With DFT-PBEsol, we obtain for Cu2ZnSnO4 (space group P-3m1) (-2.4% biaxial strain in the (0001) plane, other dimensions held) a spin polarisation near the Fermi level of -39.84 %, a largest local magnetic moment (spin contribution) of 0.167 μ_B, a strain energy of 11.14 meV/atom and an avg. in-plane stress (+ = tension) of -5.609 GPa.
With DFT-PBE, we obtain for BaSnRu2O6 (space group P4/mmm) a spin polarisation near the Fermi level of -9.50 % and a largest local magnetic moment (spin contribution) of 1.032 μ_B.
Calculations on Sr$_2$FeOsO$_6$ (space group P4/mmm, #123) (P4/mmm site ordering, fraction of unlike pairs = 33%) with DFT (LDA) yield a spin polarisation near the Fermi level of -9.70 %.
With DFT-PBE, we obtain for cubic perovskite BaRuO3 (space group Pm-3m) a spin polarisation near the Fermi level of 0.16 %.
With DFT-PBEsol, we obtain for Sr$_2$ScReO$_6$ (space group Fm$\bar{3}$m, #225) (biaxially strained by +1.5% in the (001) plane) (remark: doubtful) a spin polarisation near the Fermi level of 24.30 % and a largest local magnetic moment (spin contribution) of 0.485 μ_B.
With DFT-PBE, we obtain for CuZnTi2O6 (space group R3) a spin polarisation near the Fermi level of -99.93 %.
Calculations on LaFe$_3$Si$_2$ (space group P6/mmm, #191) with DFT-PBEsol yield a spin polarisation near the Fermi level of -62.55 % and a largest local magnetic moment (spin contribution) of 1.186 μ_B.
Calculations on Cs2AgCoF6 (space group Fm-3m) with DFT (LDA) yield a spin polarisation near the Fermi level of -68.69 % and a largest local magnetic moment (spin contribution) of 2.450 μ_B.
Calculations on CoHfF6 (space group Fm-3m) with DFT-r2SCAN yield a spin polarisation near the Fermi level of -100 % and a largest local magnetic moment (spin contribution) of 2.635 μ_B.
Calculations on Li$_8$VO$_6$ (space group R$\bar{3}$, #148) (biaxially strained by +1.5% in the (0001) plane) with DFT-PBEsol (remark: doubtful) yield a spin polarisation near the Fermi level of 99.68 %.
Calculations on CaRuO$_2$S (space group P4/mmm, #123) with AM05 (remark: doubtful) yield a spin polarisation near the Fermi level of 15.43 % and a largest local magnetic moment (spin contribution) of 0.398 μ_B.
With DFT-PBE, we obtain for a two-dimensional crystal of Mn$_2$S$_2$Se (remark: doubtful: the average over energy may be far from the value at the Fermi level itself, and can even change the other way) a spin polarisation near the Fermi level of 93.89 %.
Calculations on Ba$_2$Mn$_3$As$_2$O$_2$ (space group I$\bar{4}$m2, #119) with DFT-PBE (remark: doubtful) yield a spin polarisation near the Fermi level of -41.85 %.
With DFT-PBEsol, we obtain for MnFePd6 (space group Fm-3m) (remark: doubtful) a spin polarisation near the Fermi level of -17.85 %.
Calculations on a sheet of Zr2MoTiSe8 with DFT-PBEsol yield a spin polarisation near the Fermi level of 16.64 % and a largest local magnetic moment (spin contribution) of 0.480 μ_B.
Calculations on TiVO4 (space group Cmmm) (+3% biaxial strain in the (001) plane, other dimensions held) with DFT-PBE yield a spin polarisation near the Fermi level of 99.72 %, a largest local magnetic moment (spin contribution) of 0.998 μ_B, a strain energy of 21.11 meV/atom and an avg. in-plane stress (+ = tension) of 10.27 GPa.
Calculations on CoSe$_2$ (space group Pa$\bar{3}$, #205) (constrained to the CoTe$_2$ lattice) with DFT-PBEsol yield a spin polarisation near the Fermi level of 22.08 % and a largest local magnetic moment (spin contribution) of 1.040 μ_B.
Calculations on SrCoNO$_2$ (space group P4/mmm, #123) (under uniaxial strain of +2.4% in the [110] direction) with DFT-PBEsol (remark: doubtful) yield a spin polarisation near the Fermi level of -39.22 %.
Calculations on VHfCN (space group P4/mmm, #123) (+2% biaxial strain parallel to (001), zero out-of-plane strain) with DFT-PBE (remark: doubtful) yield a spin polarisation near the Fermi level of 29.70 %, a largest local magnetic moment (spin contribution) of 0.478 μ_B and a strain energy of 15.21 meV/atom.
With DFT-PBE, we obtain for Co$_2$InSb (space group P2$_1$, #4) a spin polarisation near the Fermi level of -48.19 % and a largest local magnetic moment (spin contribution) of 0.831 μ_B.
Calculations on MnTe$_2$ (space group Pa$\bar{3}$, #205) with DFT-PBEsol yield a spin polarisation near the Fermi level of -36.36 % and a largest local magnetic moment (spin contribution) of 3.157 μ_B. When it is measured, the ordered moment is 4.28 μB (for Mn, at 4 K).
With optB88-vdW, we obtain for WMo2ReS8 (space group P3m1) (+2% biaxial strain in the (0001) plane) (remark: doubtful) a spin polarisation near the Fermi level of 16.00 %.
Calculations on Fe$_5$Co$_4$Ni (space group P4/mmm, #123) with DFT-PBEsol yield a spin polarisation near the Fermi level of -68.24 % and a largest local magnetic moment (spin contribution) of 2.722 μ_B.
With AM05, we obtain for CuFe$_7$C$_2$ (space group P4/mmm, #123) a spin polarisation near the Fermi level of -34.35 % and a largest local magnetic moment (spin contribution) of 2.954 μ_B.
Calculations on BaCaMn$_2$Bi$_4$ (space group P4mm, #99) with WC (remark: not the ground state) yield a spin polarisation near the Fermi level of -15.27 % and a largest local magnetic moment (spin contribution) of 3.708 μ_B.
Calculations on antiperovskite Fe3GaN (space group Pm-3m) (spins ferromagnetic) with DFT-PBE yield a spin polarisation near the Fermi level of -26.77 % and a largest local magnetic moment (spin contribution) of 1.822 μ_B.
With DFT-PBE, we obtain for Pd$_2$Co$_3$ (space group I4/mmm, #139) a spin polarisation near the Fermi level of -70.13 % and a largest local magnetic moment (spin contribution) of 1.882 μ_B.
Calculations on W$_3$VS$_8$ (space group P$\bar{6}$m2, #187) with DFT (LDA) (remark: doubtful: the run may have ended in a false, metastable or unconverged electronic or spin state) yield a spin polarisation near the Fermi level of -3.36 %.
Calculations on MgFeO3 (space group R-3) (+2% biaxial strain in the (0001) plane) with DFT-PBE yield a spin polarisation near the Fermi level of -100 %, a largest local magnetic moment (spin contribution) of 1.625 μ_B, a strain energy of 8.338 meV/atom and an avg. in-plane stress (+ = tension) of 6.725 GPa.
Calculations on spinel Co$_2$TiO$_4$ (space group Fd$\bar{3}$m, #227) with WC (remark: doubtful: the average over energy may be far from the value at the Fermi level itself, and can even change the other way) yield a spin polarisation near the Fermi level of -94.16 %.
With DFT-PBE, we obtain for NaLiMn$_2$S$_4$ (space group Pmm2, #25) (biaxially strained by -0.5% in the (001) plane) (remark: not the ground state; doubtful) a spin polarisation near the Fermi level of 56.67 %.
Calculations on Y$_2$MoN$_2$O$_2$ (space group P$\bar{6}$m2, #187) (pressurized to 2.5 GPa) with DFT-r2SCAN (remark: doubtful) yield a spin polarisation near the Fermi level of -29.90 %.